Computed values

crystal  space group  case  theory  atomic volume [A^3/atom]  lab value
topaz-type Al₂GeO₄F₂  -  -  r2SCAN meta-GGA  10.1  volume = 10.11 Å³/atom (302 K, diffraction)
Cu3Ge  P-6m2  -  PET-OMat-S (machine-learned potential)  13.4  -
Ni₂NCl  P3m1  -  RPBE  14.1  -
CdZnW2O8  P2  +3% uniaxial strain along [010]  CHGNet 0.3.0 (machine-learned potential)  12.6  -
Hf₂ZrTiO₈  P-4m2  +0.8% biaxial strain in the (001) plane  PET-OMAD-S (machine-learned potential)  13.3  -
TiPtS₂Se₂  P2/m  -  DFT-LDA  19.1  -
rock-salt AgCl  -  -  PBE+D3(BJ)  21.2  volume = 21.33 Å³/atom (diffraction)
CrTaO4  I41md  -  DFT (PBEsol)  10.8  -
Y₂GeO₅  C2/c  -0.8% biaxial strain in the (001) plane  PET-OMAD-S (machine-learned potential)  13.8  unstrained Y2GeO5 (C2/c): volume = 14.09 Å³/atom (300 K, diffraction)
Mg₃ZnO₄  R-3m  -3% biaxial strain in the (0001) plane  DFT (PBE)  9.3  -
MgZnO2  Cm  +2% biaxial strain in the (010) plane  MACE-MPA-0 (machine-learned potential)  12.6  -
SnSi₄C₅  R3m  -1.6% uniaxial strain along [1-100]  PET-OMat-S (machine-learned potential)  11.5  -